{"compound": "orthorhombic HoFeO₃", "method": "r2SCAN+U", "remark": "4f levels left out", "calculated least direct gap [eV]": 2.69, "measured": "optical gap 2.07 eV (taking the gap as direct, at room temperature, from a Tauc plot of absorbance, on a polycrystal)"}
{"compound": "Ta2O3(TeO3)2", "space_group": "P21/c", "method": "HSE", "calculated least direct gap [eV]": 4.71, "calculated band gap with spin-orbit coupling [eV]": 4.57, "density [g/cm³]": 6.43, "energy above competing phases [meV/atom]": -11}
{"compound": "orthorhombic gadolinium zirconium oxide Gd₂ZrO₅", "space_group": "Cmcm", "method": "HSE", "calculated least direct gap [eV]": 5.59}
{"compound": "Mg2CdZnSe4", "space_group": "I-42m", "method": "HSE", "calculated least direct gap [eV]": 2.65, "calculated band gap with spin-orbit coupling [eV]": 2.51, "density [g/cm³]": 4.31, "energy above competing phases [meV/atom]": 9}
{"compound": "petedunnite (CaZnSi2O6)", "space_group": "C2/c", "method": "HSEsol", "calculated least direct gap [eV]": 6.36, "density [g/cm³]": 3.93, "energy above competing phases [meV/atom]": 15}
{"compound": "triclinic KNa₂P₃O₉", "space_group": "P1̄", "method": "HSE", "calculated least direct gap [eV]": 7.18}
{"compound": "1:2 ordered perovskite Ba₃CaNb₂O₉", "method": "HSE", "calculated least direct gap [eV]": 4.45, "calculated band gap with spin-orbit coupling [eV]": 4.29}
{"compound": "KWSbO6", "space_group": "Ima2", "method": "HSE", "calculated least direct gap [eV]": 4.67, "calculated band gap with spin-orbit coupling [eV]": 4.45}